Simulation summary

H<sub>2</sub>SeO<sub>3</sub> (P1), under 4 GPa; r2SCAN+D3(BJ); longest distance from O to its first shell of neighbours 1.704 Å; change in volume -12.52 %
dibarium titanate (I4/mmm), lattice parameters set to Ba<sub>2</sub>HfO<sub>4</sub> values; GGA-PBEsol; shear modulus (Hill average) 45.99 GPa; Young's modulus (Hill average) 111.1 GPa; elastic constant C11 127.7 GPa; elastic constant C12 37.81 GPa; elastic constant C13 36.52 GPa
germanium(II) selenide, free-standing 2D crystal; PET-MAD-S 1.6 (machine-learned potential) (remark: without LO-TO splitting); highest zone-center phonon 246 cm-1
YScIn<sub>2</sub>N<sub>4</sub> (Cmmm); MACE-MPA-0 (machine-learned potential); volume 13.1 Å³/atom
MnSnN<sub>2</sub> (C2/m), biaxially strained by +2.4% in the (010) plane, cell otherwise fixed; GGA-PBE; magnetic moment 0.00 μB/atom
indium(II) selenide (Pnnm); GGA-PBEsol; density 6.315 g/cm³; mean distance to the nearest neighbour 2.646 Å; lattice constant a 4.451 Å; lattice constant b 11.08 Å; lattice constant c 4.133 Å; mean distance from the Se site to its 3 nearest neighbours 2.693 Å [lab value: InSe (rhombohedral, R3m): density = 5.59 g/cm³]
LuYSc2O6 (P4/mmm); HSE; calculated smallest direct gap 4.014 eV
GaVCGe (P3m1), under 3 GPa; PET-OMat-S (machine-learned potential); volume 15.0 Å³/atom
In<sub>2</sub>GaAlN<sub>4</sub> (I-4); PET-OMat-S (machine-learned potential); formation energy -0.45 eV/atom
WTaTe<sub>4</sub> (P-3m1); r²SCAN (remark: doubtful: it includes the strain energy of another functional's geometry); formation energy -0.21 eV/atom
MnAsTe3 (C2/m); DFT-LDA; formation energy 0.01 eV/atom
PbSi<sub>2</sub>Ge<sub>3</sub> (I-4m2), Imm2 atomic arrangement; MACE-MPA-0 (machine-learned potential); energy relative to the I-4m2 order -0.001 meV/atom
Mn<sub>2</sub>SbCl (P-6m2); PBE+rVV10L; largest spin moment on one atom 3.977 μB
InGa<sub>3</sub>Se<sub>3</sub>S (P3m1), under 1.5 GPa; rev-vdW-DF2; calculated smallest direct gap 0.444 eV
rock-salt scandium(III) nitride; GGA-PBE; volume 11.4 Å³/atom [lab value: volume = 10.94 Å³/atom (diffraction)]
SnSbF (P-6m2), at 2 GPa; PBE+D3(BJ); lattice constant a 4.506 Å; lattice constant c 3.388 Å; density 7.233 g/cm³; mean distance to the nearest neighbour 2.769 Å; shortest distance from F to its first shell of neighbours 2.601 Å; longest distance from F to its first shell of neighbours 2.601 Å
CsRbPdIBr₅ (Imm2); GGA-PBEsol; formation energy -1.14 eV/atom
TaNbC<sub>2</sub> (P-6m2), +0.8% (0001) biaxial strain; SevenNet-l3i5 (machine-learned potential); energy relative to the unstrained cell 2.546 meV/atom; mean in-plane stress, positive in tension 3.748 GPa
KTlI<sub>2</sub> (P-3m1); PBE0@PBE; calculated smallest direct gap 4.296 eV
CoPd<sub>3</sub>Si<sub>8</sub> (Cmmm); LAK; density of states within about 0.4 eV of the Fermi level 0.216 states/eV per atom
Ba3Ti2SnO9 (Amm2), +2.4% uniaxial strain along [001]; GGA-PBE (remark: doubtful); hole mass (harmonic mean over directions) 1.491 m_e
Nb<sub>6</sub>PtAl (Pm-3); PET-OMat-S (machine-learned potential); bulk modulus 161 GPa
Pt2TaSi (Pmc21); r²SCAN; density of states within about 0.2 eV of the Fermi level 0.443 states/eV per atom
Ba<sub>2</sub>Ca<sub>3</sub>Fe<sub>3</sub>Al<sub>6</sub> (R3m); GGA-PBE; largest spin moment on one atom 2.010 μB